cuprous chromite (P63/mmc, #194) / HSE / ω_max(Γ) in HSE06 without LO-TO splitting 757 cm-1 / HSE06 integrated intensity of the strongest infrared band 1614 km/mol per formula unit / total IR intensity per unit volume (HSE06) 48.66 km/mol per Å³ / HSE06-calculated ratio of the strongest infrared line's strength to the summed strength of all lines 76 % / strongest IR-active phonon frequency from the HSE06 hybrid functional 500 cm-1; vs experimental value: CuCrO2 (3-layer polytype, R-3m): highest zone-centre phonon = 702.7 cm⁻¹ (powder, Raman)
NaLu2F7(01-12) (R-3m, #166) / r²SCAN / ionisation energy 8.7 eV
Cr4SnS8 (F-43m, #216) / HSE / calculated Eg^dir 0.91 eV
ZnIn2SnP4 (I-4, #82), temperature: 300 / r2SCAN+rVV10 / κL along the highest-κ direction at 300 K (r2SCAN, BTE) 40.96 W/(m·K) / average lattice thermal conductivity κL at 300 K without isotope scattering (Boltzmann transport equation, r2SCAN) 42.71 W/(m·K) / fractional four-phonon contribution to the inverse lifetime of heat-carrying phonons at 300 K from Boltzmann transport theory at the r2SCAN level 22.1 % / mean free path above which phonons carry half of the heat at 300 K (Boltzmann transport, r²SCAN) 507.4 nm / κph,a (300 K, r2SCAN BTE) 40.96 W/(m·K) / phonon thermal conductivity along b at 300 K from r²SCAN Boltzmann transport calculations 40.96 W/(m·K)
Ir3Sn5 (P21/c, #14) / r²SCAN / volume 21 Å^3/atom
MgHgSe2 (Pmn21, #31) / perturbation theory (r2SCAN) / ion-clamped dielectric constant passed to AMSET 6.7
Sc2NiS (Cmcm, #63) / HSE06 with spin-orbit coupling / HSE06 band gap including spin–orbit coupling 0.00 eV
Ca4MnFe3O10 (P21/c, #14) / r2SCAN+U / maximum atomic magnetic moment μ_max 3.93 μB / magnetic polarization J 0.00 T / energy of the lowest non-ferromagnetic order relative to the ferromagnetic state -132 meV per magnetic atom
chalcopyrite magnesium germanium arsenide / r²SCAN / electronic contribution to the dielectric constant from r2SCAN 10.01
Ca3LaCr2Ti2O12 (P1, #1) / r2SCAN+U / magnetic moment 0.0 Bohr magnetons per atom
Ba3ThTe7 (Imm2, #44) / Boltzmann equation in r2SCAN+rVV10 / r2SCAN BTE coherent share of κ_lat at 300 K 17.88 % / lattice thermal conductivity anisotropy ratio κ_max/κ_min at 300 K (BTE, r2SCAN) 1.39 / lowest directional κL at 300 K (r2SCAN, phonon BTE) 0.57 W/(m·K) / average phonon linewidth-to-frequency ratio at 300 K from the Boltzmann transport equation with r2SCAN 3.43 % / direction-averaged lattice contribution to the thermal conductivity at 300 K from Boltzmann transport theory at the r2SCAN level 0.67 W/(m·K)
Tb6Ni2Hg (Immm, #71) / r2SCAN, for the best-conducting or the mean polarisation (remark: above a zero of ε1 at 0.39 eV that is too damped to count) / first plasmon energy Ep (best-conducting or mean polarisation) 12.97 eV
wurtzite magnesium selenide (P63mc, #186), temperature: 300, mass of: Se, mass: 32.0 / Boltzmann equation in r2SCAN, with Se's mass set to 32 / wave-like tunneling fraction of the lattice thermal conductivity at 300 K from the Boltzmann transport equation in r2SCAN with the mass of one element altered 0.26 % / 4-phonon to total scattering rate ratio τ_4ph⁻¹/τ_tot⁻¹ for heat-carrying modes with one element's mass rescaled (phonon BTE, r2SCAN, 300 K) 15.4 % / phonon MFP at 50% κL accumulation at 300 K from the r2SCAN BTE with the atomic mass of one element modified 82.0 nm / κph,a (300 K, r2SCAN BTE, modified mass for one atomic species) 28.82 W/(m·K) / phonon thermal conductivity along the b axis at T = 300 K from r²SCAN Boltzmann transport calculations with the mass of one atomic species modified 28.82 W/(m·K) / r²SCAN Boltzmann transport lattice thermal conductivity κ_lat along c at 300 K with an artificial mass for one element 29.90 W/(m·K)
Zn5Se4S (I-4) / r²SCAN / K0 68 GPa
Sr4SnN4(1 0 0) (C2/c, #15) / r²SCAN / ionisation energy 2.8 eV
CuAl2-type dichromium boride(1 0 3), non-spin-polarized / r²SCAN / E_vac − EF 4.5 eV; vs experimental value: Cr2B (phase not stated): work function = 2.58 eV (298 K)
thortveitite-type indium disilicate / PBE0 / volume 12 Å^3/atom; vs experimental value: volume = 11.89 Å³/atom (300 K, diffraction)
PrAu2In4(1 0 1) (Pnma, #62) / r²SCAN / E_vac − EF 3.7 eV
Hf3Ga2N (P4132, #213) / r²SCAN (remark: the magnetic order is undecided) / magnetic moment 0.1 Bohr magnetons per atom
Th2Tl (I4/mcm, #140) / the bands' velocities (r2SCAN, with PBEsol's spin-orbit correction) / r²SCAN intraband plasma frequency with spin-orbit coupling correction, if any 2.76 eV
CsBa2Ta3O10 (P4/mmm) / r2SCANh / volume 16 Å^3/atom
chalcopyrite AgInS2 (I-42d) / HSEsol / volume 24 Å^3/atom; vs experimental value: volume = 24.16 Å³/atom (diffraction)
MgCd3Te4 (Amm2, #38) / r2SCANh / calculated Eg^dir 2.01 eV / calculated Eg (with SOC) 1.74 eV / density ρ 5.19 g/cm3 / energy relative to competing phases 2 meV per atom
Ti5Tc3 (P4/mmm) / r²SCAN / rms Fermi velocity 3.59 10⁵ m/s / plasma frequency along the a axis 4.33 eV / ωp (E ∥ b) 4.33 eV / ωp,c 2.78 eV